| compound | space group | system | theory | remark | result | expt. |
|---|---|---|---|---|---|---|
| In₅Ga₃Te₂Se₂S₄ | P3m1, No. 156 | - | PBE+D3(BJ) | - | volume 27.2 Å³ per atom | - |
| orthorhombic zinc dichloride | - | - | r2SCAN | - | energy of formation -1.36 eV per atom | formation enthalpy = -415.1 kJ/mol (at 298 K) |
| BAlAsSb (11-20) surface | R3m, No. 160 | thickness t = 3.9 Å | PBE+rVV10L | - | computed smallest direct gap 1.317 eV | - |
| Pd | Fm-3m | (001) surface, 9.8 Å film | r2SCAN | - | surface energy 1.76 J/m² | Pd (fcc, Fm-3m): mean surface energy = 2.1 J/m² |
| HfZrSe6 | Pm | - | LDA | doubtful: it includes the strain energy of another functional's geometry | energy of formation -1.07 eV per atom | - |
| tetradymite-type Sb₂SeTe₂ | R-3m, No. 166 | - | PBE+D3(BJ) | - | lattice constant a 4.188 Å; lattice constant c 29.31 Å; density 6.464 g/cm³; mean distance to the nearest neighbour 2.987 Å; mean spacing of the layers 9.770 Å | a = 4.188, c = 29.937 Å (302 K, diffraction) |
| L12 Ag3Au | Pm-3m | - | PET-OMat-S (machine-learned potential) | - | bulk modulus 97 GPa | - |
| indium(III) arsenide (001) surface | Pa-3, No. 205 | thickness t = 11.1 Å | PBEsol | - | surface energy 0.45 J/m² | InAs (F-43m): surface energy = 0.43 J/m² (single crystal, (110) face, indentation) |
| ordered Sn₀.₆₂₅Ge₀.₃₇₅ | P-43m, No. 215 | As at the Ge position, on 1 of 12 sublattice sites | PET-OMAD-S (machine-learned potential) | - | substitution energy -0.05 eV | - |
| ordered In₀.₅Ga₀.₅S | Pmn2₁, No. 31 | - | PBEsol | - | energy of formation -0.57 eV per atom | - |
| niobium phosphide (110) surface | I4₁md, No. 109 | thickness t = 8.2 Å | LDA | - | work function 4.22 eV | - |
| Zn₄Te₂SeS | P-42m, No. 111 | neutral S on the Se site, 32-atom cell, μ_i = μ_i(pure element) | PBE+D3(BJ) | doubtful: it includes the strain energy of another functional's geometry | defect formation energy -0.41 eV | - |
| zirconium nitride bromide | - | atomically thin sheet | PBE | - | ionization potential 6.33 eV | - |
| Zr₂N₂ClBr | R3m, No. 160 | - | PBE+D3(BJ) | - | lowest optical phonon at the zone centre (negative if imaginary) 96.50 cm⁻¹ | - |
| AgHF2 | R-3m | (10-10) surface, 6.7 Å film | r2SCAN | - | surface energy 0.31 J/m² | - |
| LiCd (110) surface | Fd-3m, No. 227 | thickness t = 9.2 Å | LDA | - | density of states within about 0.2 eV of the Fermi level 0.330 states/eV per atom | - |
| In₄TeSeS₂ | Cm, No. 8 | - | SevenNet-l3i5+D3(BJ) (machine-learned potential) | - | bulk modulus 27 GPa | - |
| HfZrCu (100) surface | I4mm, No. 107 | thickness t = 6.3 Å | r²SCAN+SOC | - | work function 3.82 eV | - |
| ordered InSe₀.₅S₀.₅ | P3m1, No. 156 | atomically thin sheet, number of layers: 4 | PBE+D3 | - | mean electron mass 0.17 electron masses | - |
| silicon dioxide | I4₁/amd, No. 141 | neutral vacancy on the O sublattice, 30-atom supercell, Si-rich conditions | PBE | doubtful: it includes the strain energy of another functional's geometry | defect formation energy 2.40 eV | - |
| MoCo2B4 | Immm | (100) surface, 7.6 Å film | PBE | - | surface energy 3.02 J/m² | - |
| indium bismuthide | - | (100) surface slab, film thickness ~12 Å | WC | - | computed band gap 0.00 eV | - |
| aluminum | - | (10-10) surface slab, around 7 angstroms thick, outermost aluminum swapped out for silver | PW91 | - | work function 4.31 eV | - |
| MnGa4 | Im-3m | neutral Ga-on-Mn antisite, 30-atom cell, Mn-rich | SevenNet-l3i5 (machine-learned potential) | - | defect formation energy 2.74 eV | - |
| tungsten(VI) dichloride dioxide | Pmc2₁, No. 26 | - | LDA | doubtful: it includes the strain energy of another functional's geometry | energy of formation -1.89 eV per atom | WO2Cl2 (phase not stated): formation enthalpy = -780 kJ/mol (298 K) |
| ordered GaP₀.₂As₀.₈ | R3m, No. 160 | - | PET-MAD-S 1.6 (machine-learned potential) | - | bulk modulus 66 GPa | - |
| Zr₃Ge₃N₈ | R3, No. 146 | neutral vacancy on the Ge sublattice, periodic cell with 28 atoms | PBE | doubtful | net spin moment of the cell 4 μB | - |
| ordered In₀.₅Ga₀.₅Se | Pm, No. 6 | atomically thin sheet, number of layers: 2 | r²SCAN+D3(BJ)-ATM | - | ionization potential 5.83 eV | - |
| TiSiC₂ | P3m1, No. 156 | In at the Ti position (site 3 of 3), on 1 of 9 sublattice sites | LDA | doubtful | net spin moment of the cell 0.307 μB; largest spin moment on one atom 0.013 μB | - |
| LiNaAg2O2 | C2/c | - | PBE | - | bulk modulus 54 GPa | - |
| Ga3AlAs4 | Cm | neutral Ga vacancy (site 1 of 3), 32-atom cell | PBE+D3(BJ) | doubtful: the moment doesn't fit the electron count, so bands are partly filled on this k-mesh | net spin moment of the cell 0.576 μB; largest spin moment on one atom 0.221 μB | - |
| cobalt distannide | I4/mcm, No. 140 | - | r2SCAN | - | volume 18.0 Å³ per atom | volume = 18.42 Å³/atom (diffraction) |